First-principles data

At the DFT (LDA) level, HgSbO2I (P21/m) shows a theoretical minimum direct band gap of 1.603 eV. Experiment gives unstrained WS2 (P63/mmc) a thermal conductivity of 53 W/(m K) (bilayer), a thermal conductivity of 124 W/(m K) (in the basal plane, 295 K) and a thermal conductivity of 1.7 W/(m K) (along c, 295 K). At the PET-OMat-S+D3(BJ) (machine-learned potential) level, 3R-tungsten disulphide (under biaxial strain of +1.5% in the (0001) plane) shows a mean κ_lat (T = 300 K) of 113.5 W m⁻¹ K⁻¹, a lattice thermal conductivity perpendicular to the c axis at 300 K of 168.8 W m⁻¹ K⁻¹, a κph ∥ c at 300 K of 2.771 W m⁻¹ K⁻¹ and an isotopically pure lattice thermal conductivity κ_pure at 300 K, averaged over x, y and z of 156.2 W m⁻¹ K⁻¹. According to WC, Sc2Pd3Pt (R-3m) (remark: doubtful: it includes the strain energy of another functional's geometry) has a formation enthalpy of -0.8 eV atom⁻¹. According to DFT-PBEsol, SrEuIr4Ge4 (Cmmm) has a ρ of 11.85 g cm⁻³, a mean nearest-neighbour distance of 2.608 Å, a length of lattice vector a of 5.882 Å, a unit-cell parameter b of 10.52 Å, a c-axis length of 5.883 Å and a mean interatomic distance between europium and its 16 nearest neighbouring atoms of 3.289 Å. At the HSE12 level, Sr2PdAuN (P4/mmm) (remark: without LO-TO splitting) shows an ω_max(Γ) of 614 1/cm. According to PET-OMat-S (machine-learned potential), Al3BN4 (P-43m) (under biaxial strain of +1% in the (110) plane) has a strain-induced change in total energy of 3.133 meV/atom and a mean in-plane stress (negative in compression) of 5.149 GPa. According to DD-r2SCANH, PbGe2F6 (C2/m) has a theoretical E_gap of 5.9 eV. At the MACE-MPA-0 (machine-learned potential) level, BaSrH2N2 (Amm2) shows a ΔE_mix vs. Cmcm SrHN and Cmcm BaHN of 28.27 meV/atom. As measured, unstrained Ag3Sn (Pmmn) has a volume of 18.49 Å³/atom (diffraction). At the DFT (LDA) level, orthorhombic Ag3Sn (under biaxial strain of +2% in the (001) plane) shows a mean atomic volume of 18 A^3/atom. At the DFT-r2SCAN level, Ga5P2As3 (R3m) shows a mean atomic volume of 22 A^3/atom. According to DFT-HSE06, TaWRu4 (Cmmm) has a theoretical E_gap of 0.0 eV. At the DFT (LDA) level, Zr3S3Se2Te (P3m1) (under biaxial strain of -1.6% in the (0001) plane) shows a density of electronic states g(E) within roughly 0.2 eV on either side of the Fermi level of 0.217 states/eV per atom, a strain-induced change in total energy of 5.747 meV/atom and a mean in-plane stress (negative in compression) of -2.450 GPa.